{"compound": "Ge2Si2Ti3V", "space_group": "Pmmm", "system": "at p = 8 GPa", "method": "DFT-PBE", "lattice constant a [Å]": 3.531, "lattice constant b [Å]": 4.314, "lattice constant c [Å]": 7.456, "density [g/cm³]": 5.790, "mean distance to the nearest neighbour [Å]": 2.556, "shortest distance from Ti to its first shell of neighbours [Å]": 2.552}
{"compound": "Al3As2GaP2", "space_group": "Pmm2", "method": "DFT-PBE", "lattice constant a [Å]": 3.975, "lattice constant b [Å]": 3.975, "lattice constant c [Å]": 11.23, "density [g/cm³]": 3.391, "mean distance to the nearest neighbour [Å]": 2.418}
{"compound": "γ-GaSe", "space_group": "R3m", "system": "-0.8% biaxial strain in the (0001) plane", "expt.": "unstrained GaSe (3-layer polytype, R3m): a = 3.755, c = 23.92 Å; unstrained GaSe (hexagonal): density = 5.03 g/cm³ (300 K)", "method": "PBE+D3(BJ)", "lattice constant a [Å]": 3.750, "lattice constant c [Å]": 23.92, "density [g/cm³]": 5.086, "mean distance to the nearest neighbour [Å]": 2.462, "shortest distance from Se to its first shell of neighbours [Å]": 2.474, "longest distance from Se to its first shell of neighbours [Å]": 2.475}
{"compound": "InNa5S4", "space_group": "P21/m", "system": "(010) in-plane biaxial strain of +1.5%", "method": "DFT-PBEsol", "lattice constant a [Å]": 6.801, "lattice constant b [Å]": 8.643, "lattice constant c [Å]": 7.924, "density [g/cm³]": 2.553, "mean distance to the nearest neighbour [Å]": 2.623, "shortest distance from In to its first shell of neighbours [Å]": 2.472}
{"compound": "HfN6Ta3Ti2", "space_group": "Pmm2", "system": "-0.75% [001] uniaxial strain", "method": "DFT-PBE", "lattice constant a [Å]": 3.115, "lattice constant b [Å]": 4.383, "lattice constant c [Å]": 9.279, "density [g/cm³]": 11.81, "mean distance to the nearest neighbour [Å]": 2.173, "shortest distance from Ti to its first shell of neighbours [Å]": 2.138}
{"compound": "K2OsCl4Br2", "space_group": "Imm2", "system": "at 2 GPa", "method": "DFT-PBEsol", "lattice constant a [Å]": 6.839, "lattice constant b [Å]": 9.479, "lattice constant c [Å]": 6.796, "density [g/cm³]": 4.297, "mean distance to the nearest neighbour [Å]": 2.582, "shortest distance from Os to its first shell of neighbours [Å]": 2.313}
{"compound": "Br2Cl6TaY", "space_group": "P1", "system": "-0.5% [001] uniaxial strain", "method": "PBE+D3(BJ)", "lattice constant a [Å]": 6.341, "lattice constant b [Å]": 6.362, "lattice constant c [Å]": 7.497, "density [g/cm³]": 3.645, "mean distance to the nearest neighbour [Å]": 2.420, "shortest distance from Br to its first shell of neighbours [Å]": 2.530}
{"compound": "gamma AlTi", "expt.": "AlTi (tetragonal P4/mmm): a = 2.826, c = 4.074 Å (phase in multiphase Dy-doped Ti-Al alloy, XRD Rietveld refinement); AlTi (γ, L1_0, P4/mmm): density = 3.837 g/cm³", "method": "DFT-PBE", "lattice constant a [Å]": 2.825, "lattice constant c [Å]": 4.066, "density [g/cm³]": 3.830, "mean distance to the nearest neighbour [Å]": 2.825}
{"compound": "GeN4Si2", "space_group": "Imma", "method": "DFT-PBE", "lattice constant a [Å]": 5.623, "lattice constant b [Å]": 5.643, "lattice constant c [Å]": 7.967, "density [g/cm³]": 4.856, "mean distance to the nearest neighbour [Å]": 1.838, "shortest distance from Si to its first shell of neighbours [Å]": 1.788}
{"compound": "CuHf5Sn3", "space_group": "P63/mcm", "system": "(0001) in-plane biaxial strain of -1%", "expt.": "unstrained CuHf5Sn3 (P63/mcm): a = 8.51 Å (X-ray powder diffraction)", "method": "DFT-PBEsol", "lattice constant a [Å]": 8.400, "lattice constant c [Å]": 5.782, "density [g/cm³]": 12.33, "mean distance to the nearest neighbour [Å]": 2.774, "shortest distance from Sn to its first shell of neighbours [Å]": 2.876, "longest distance from Sn to its first shell of neighbours [Å]": 3.560}
{"compound": "CdCoO2", "space_group": "P-4m2", "system": "-0.5% [110] uniaxial strain", "method": "DFT-PBEsol", "lattice constant a [Å]": 3.338, "lattice constant c [Å]": 4.824, "density [g/cm³]": 6.282, "mean distance to the nearest neighbour [Å]": 1.998, "shortest distance from Cd to its first shell of neighbours [Å]": 2.211, "longest distance from Cd to its first shell of neighbours [Å]": 2.211}
{"compound": "cubic perovskite CsCdF3", "space_group": "Pm-3m", "system": "+2% biaxial strain in the (111) plane", "expt.": "unstrained CsCdF3 (cubic perovskite, Pm-3m): a = 4.467 Å (300 K, synchrotron powder x-ray diffraction); unstrained CsCdF3 (perovskite (cubic), Pm-3m): density = 5.639 g/cm³ (298 K, X-ray)", "method": "DFT-PBE", "lattice constant a [Å]": 4.592, "density [g/cm³]": 5.191, "mean distance to the nearest neighbour [Å]": 2.478, "shortest distance from Cd to its first shell of neighbours [Å]": 2.296, "longest distance from Cd to its first shell of neighbours [Å]": 2.296, "strain normal to the (111) plane [%]": -1.886}
{"compound": "ordered AlP0.5As0.5", "space_group": "P3m1", "system": "-0.8% [0001] uniaxial strain", "method": "DFT-PBEsol", "lattice constant a [Å]": 3.940, "lattice constant c [Å]": 6.410, "density [g/cm³]": 3.080, "mean distance to the nearest neighbour [Å]": 2.389, "shortest distance from As to its first shell of neighbours [Å]": 2.430, "longest distance from As to its first shell of neighbours [Å]": 2.453}
{"compound": "Li4NbO4", "space_group": "I4/m", "system": "(001) in-plane biaxial strain of +1.5%", "method": "DFT-PBEsol", "lattice constant a [Å]": 7.744, "lattice constant c [Å]": 3.219, "density [g/cm³]": 3.177, "mean distance to the nearest neighbour [Å]": 1.936, "shortest distance from Li to its first shell of neighbours [Å]": 1.936, "longest distance from Li to its first shell of neighbours [Å]": 2.050}
{"compound": "Ca3P2", "space_group": "P-3m1", "expt.": "Ca3P2 (tetragonal): density = 2.51 g/cm³ (288 K)", "method": "DFT-PBEsol", "lattice constant a [Å]": 4.710, "lattice constant c [Å]": 6.581, "density [g/cm³]": 2.393, "mean distance to the nearest neighbour [Å]": 2.864, "shortest distance from Ca to its first shell of neighbours [Å]": 2.808, "longest distance from Ca to its first shell of neighbours [Å]": 3.474}
{"compound": "Mo2S3Se", "system": "sheet", "method": "DFT-PBEsol", "lattice constant a [Å]": 3.172, "lattice constant b [Å]": 5.489, "mean distance to the nearest neighbour [Å]": 2.409, "height between the outermost atoms [Å]": 3.272}
{"compound": "CdMn2Se4Zn", "space_group": "Pm", "system": "(100) in-plane biaxial strain of +3%", "method": "DFT-PBE", "lattice constant a [Å]": 7.048, "lattice constant b [Å]": 4.303, "lattice constant c [Å]": 7.460, "density [g/cm³]": 4.725, "mean distance to the nearest neighbour [Å]": 2.531, "shortest distance from Se to its first shell of neighbours [Å]": 2.473}
{"compound": "BCMnTb", "space_group": "Pnma", "method": "DFT-PBE", "lattice constant a [Å]": 5.291, "lattice constant b [Å]": 3.658, "lattice constant c [Å]": 10.05}
{"compound": "ordered BaS0.5Te0.5", "space_group": "R-3m", "system": "(0001) in-plane biaxial strain of -0.75%", "method": "DFT-r2SCAN", "lattice constant a [Å]": 4.715, "lattice constant c [Å]": 23.62, "density [g/cm³]": 4.758, "mean distance to the nearest neighbour [Å]": 3.310, "shortest distance from S to its first shell of neighbours [Å]": 3.258, "longest distance from S to its first shell of neighbours [Å]": 3.258}
{"compound": "MoP", "space_group": "P-6m2", "expt.": "a = 3.23, c = 3.2 Å (WC type), density = 7.34 g/cm³", "method": "DFT-PBE", "lattice constant a [Å]": 3.243, "lattice constant c [Å]": 3.196, "density [g/cm³]": 7.240, "mean distance to the nearest neighbour [Å]": 2.462, "shortest distance from Mo to its first shell of neighbours [Å]": 2.462, "longest distance from Mo to its first shell of neighbours [Å]": 2.462}
{"compound": "AlInO3", "space_group": "P63/mmc", "system": "+1% [0001] uniaxial strain", "method": "DFT-PBEsol", "lattice constant a [Å]": 3.246, "lattice constant c [Å]": 12.03, "density [g/cm³]": 5.744, "mean distance to the nearest neighbour [Å]": 1.944, "shortest distance from In to its first shell of neighbours [Å]": 2.177, "longest distance from In to its first shell of neighbours [Å]": 2.177}
{"compound": "AsClMnPd", "space_group": "P3m1", "system": "at p = 4 GPa", "method": "DFT-PBEsol", "lattice constant a [Å]": 3.320, "lattice constant c [Å]": 6.749, "density [g/cm³]": 7.006, "mean distance to the nearest neighbour [Å]": 2.427, "mean distance from the Pd site to its 7 nearest neighbours [Å]": 2.738}
{"compound": "MgNiO6Ti2", "space_group": "R3", "system": "at p = 7.5 GPa", "method": "DFT-PBEsol", "lattice constant a [Å]": 4.969, "lattice constant c [Å]": 13.52, "density [g/cm³]": 4.736, "mean distance to the nearest neighbour [Å]": 1.885, "shortest distance from Ti to its first shell of neighbours [Å]": 1.855, "longest distance from Ti to its first shell of neighbours [Å]": 2.075}
{"compound": "O6Pb2SnZr", "space_group": "I4/m", "system": "at p = 8 GPa", "method": "DFT-PBEsol", "lattice constant a [Å]": 5.651, "lattice constant c [Å]": 8.206, "density [g/cm³]": 9.128, "mean distance to the nearest neighbour [Å]": 2.147}